DFT results

With PBEsol, we obtain for the Au_Ag defect in AgCo4Ta (space group F-43m) (1-in-4 replacement) a density of states N(E) averaged over approximately EF ± 0.4 eV of 1.303 states/eV per atom, an electron spin polarization in an energy window around EF of -47.63 %, a total spin moment ms of the cell of 11.71 Bohr magnetons and a largest atomic spin magnetic moment of 0.874 Bohr magnetons.
With r²SCAN+D3(BJ), we obtain for Hf3S8Ti (space group R-3m) a V/N of 22 Å³ per atom.
With r2SCAN, we obtain for the Zr_Sr defect in O12Sr3Ta4 (space group Im-3) (1-in-6 replacement) a lattice constant a of 7.934 Å, a ⟨dNN⟩ (dopant site, 12-fold coordination) of 2.728 Å and a relative change in volume per atom of -2.013 %.
Calculations on CS3Sc4(100) surface (space group I4/mmm) (film thickness 12.6 Å) with HSE06 yield a density of states N(E) averaged over approximately EF ± 0.2 eV of 0.350 states/eV per atom.
With LDA, we obtain for the As_Si defect (site 2 of 4) in Si2Sn (space group P2/m) (1-in-16 replacement) (remark: doubtful) a total spin moment ms of the cell of 0.001 Bohr magnetons and a largest atomic spin magnetic moment of 0.000 Bohr magnetons.
With HSE06, we obtain for the As_Se defect in Cd3S2Se2Zn (space group Cmm2) (1-in-8 replacement) (remark: doubtful: it includes the strain energy of another functional's geometry) a ΔE_sub of 2.6 eV.
Calculations on the (010) surface of Sc2GaAlN4 (space group C2/m) (4.6 Å film) with r2SCAN yield a surface energy of 2.8 J/m².
With r²SCAN+rVV10, we obtain for Ge6Se8Sn (space group R-3) a me* of 0.68 m_e.
Calculations on BaScAgS2Se (space group Cmcm) with r²SCAN+rVV10 yield a me* of 0.94 m_e.
Calculations on the neutral V_Te defect in Al2SrTe4 (space group I422) (pure-element reservoirs, 28-atom supercell) with r2SCAN yield a ΔEf of 2.7 eV.
With HSE06, we obtain for CuPS(010) surface (space group Pnma) (film thickness 8.8 Å) a workfunction of 5.2 eV.
Calculations on the Sb_Si defect (next to 4 Ni, 2 Rh and 4 Si) in NiRhSi2 (space group P4mm) (1-in-16 replacement) with AM05 (remark: doubtful: it includes the strain energy of another functional's geometry) yield a ΔE_sub of 1.5 eV.
Calculations on Cu5Pd2Rh (space group I4/mmm) with HSE06 yield a calculated E_gap of 0.0 eV.
Calculations on LaOSn (space group P4/nmm) with PBEsol yield a ΔHf of -2.2 eV atom⁻¹.
Calculations on a 2D form of Mo2SSeTe2 (space group C2/m) (2-layer-thick film) with mBEEF yield a calculated E_gap of 0.8 eV.
Calculations on the Se_S defect (site 2 of 6) in AgBiP2S6 (space group P-1) (1-in-24 replacement) with HISS yield a calculated widest gap in the density of states around EF of 2.433 eV and a calculated energy gap between occupied and unoccupied states of 2.433 eV. Measurements on undoped AgBiP2S6 (P-1) find a band gap of 1.7 eV (powder, 295 K, diffuse reflectance).